Crystal  Symmetry  Case  Functional  Remark  Result  expt.
AuAs  #139  on the lattice of AuSb  DFT-PBEsol  -  electronic DOS in a window of about ±0.2 eV centered on the Fermi energy 0.540 states/eV per atom; average Fermi velocity 8.087 10⁵ m/s; unscreened plasma energy averaged over polarisation directions 7.067 eV; basal-plane Drude plasma energy ħω_p 7.917 eV; ħω_p,c 4.947 eV; directionally averaged resistivity–mean free path product 9.495 10⁻¹⁶ Ω m²  -
Ca3STe2  I4/mmm  on the lattice of Sr3STe2  DFT-HSE06  -  calculated minimum direct band gap 2.916 eV  -
ordered Sr0.5Ca0.5O  #123  at 6 GPa  DFT-HSE06  -  calculated minimum direct band gap 4.897 eV  -
LuNiZn4  #187  -  DFT-HSE06  -  calculated band-gap energy 0.00 eV  -
Hf3ZrMo6Cr2  #160  -  MACE-MPA-0 (machine-learned potential)  -  compression modulus 180 GPa  -
rhombohedral V2O3  -  -2.4% biaxial strain in the (10-10) plane  DFT-HSE06  -  highest spin magnetic moment among all atomic sites 1.645 μB; strain-induced change in total energy 12.30 meV atom⁻¹; average in-plane normal stress (+ tensile, − compressive) -8.096 GPa  unstrained V2O3 (R-3c): ordered moment = 1.2 μB (for V)
alpha-VIr  Cmmm  -1.2% uniaxial strain along [010]  PET-OMat-S (machine-learned potential)  -  lowest q = 0 optical phonon frequency ν_opt (minus sign if imaginary) 105.3 1/cm  -
CaCu2SiS4  #121  -  DFT-PBEsol  -  atomic volume 19.2 Å3/atom  -
CoNi3Si8  Pm-3m  -1.5% uniaxial strain along [110]  DFT (LDA)  -  electronic DOS in a window of about ±0.4 eV centered on the Fermi energy 0.169 states/eV per atom; strain-induced change in total energy 2.053 meV atom⁻¹; tension-positive uniaxial stress -3.437 GPa  -
KTaO3  Pm-3m  started as P4mm  BEEF-vdW  doubtful: the cell's symmetry or starting geometry may have kept it from a lower structure  calculated band-gap energy 2.18 eV  band gap = 3.6 eV (powder, diffuse reflectance absorption spectroscopy)
Cs2O8IBr  #119  +0.5% biaxial strain in the (001) plane  DFT-r2SCAN  -  a-axis lattice constant 5.904 Å; lattice constant c 14.71 Å; density ρ 3.889 g/cm³; mean nearest-neighbour (NN) spacing 1.938 Å; minimum first-shell distance around I 1.774 Å; longest center-to-vertex distance in the I coordination polyhedron 1.774 Å  -
InAl5AsSb5  #156  +3% biaxial strain in the (11-20) plane  DFT-r2SCAN  -  calculated minimum direct band gap 0.494 eV  -
TaVPt6  #65  +2.4% biaxial strain in the (001) plane, other dimensions held  vdW-DF  -  electronic DOS in a window of about ±0.2 eV centered on the Fermi energy 0.647 states/eV per atom; spin polarization P close to the Fermi level 28.91 %; highest spin magnetic moment among all atomic sites 1.318 μB  -
Li5HBr3F  #8  -  RS-DDH  -  calculated minimum direct band gap 6.904 eV  -
MnNi2Zn4  #166  -  GAM  -  atomic volume 13.7 Å3/atom  -
ZnAl2HfO6  #146  -  DFT-PBEsol  -  atomic volume 9.7 Å3/atom  -
Ag3Cu  #25  -  DFT-HSE06  -  transverse sound velocity vt of the polycrystalline aggregate 1.696 km/s; Debye temperature from elastic constants 223.5 K  -
InCl2Br  #12  -  HISS  -  calculated band-gap energy 4.88 eV  -
Co5IrNi3  #157  -  r²SCAN+rVV10  -  electronic DOS in a window of about ±0.2 eV centered on the Fermi energy 0.849 states/eV per atom; spin polarization P close to the Fermi level -64.00 %; highest spin magnetic moment among all atomic sites 1.954 μB  -
Hf2ZnN  #166  -2.4% biaxial strain in the (0001) plane  DFT-PBEsol  -  lowest q = 0 optical phonon frequency ν_opt (minus sign if imaginary) 114.7 1/cm  -
LaRh2Si2C  #139  -  DFT-PBEsol  -  elastic stiffness coefficient c33 298.9 GPa; elastic stiffness coefficient c44 55.88 GPa; Poisson's ratio (Hill) 0.331; polycrystalline P-wave velocity 6.038 km/s; transverse sound velocity vt of the polycrystalline aggregate 3.037 km/s; Debye temperature from elastic constants 402.4 K  -
BaMgPH  #186  -3% biaxial strain in the (0001) plane  DFT-PBEsol  -  strain-induced change in total energy 13.92 meV atom⁻¹; average in-plane normal stress (+ tensile, − compressive) -3.381 GPa  -
BeCuGaTe3  #8  -  SevenNet-0+D3(BJ) (machine-learned potential)  -  formation enthalpy -0.24 eV atom⁻¹  -
NbMo3  Immm  at 8 GPa  BLYP  without LO-TO splitting  highest phonon wavenumber at q = 0 (without LO–TO splitting) 257 1/cm  -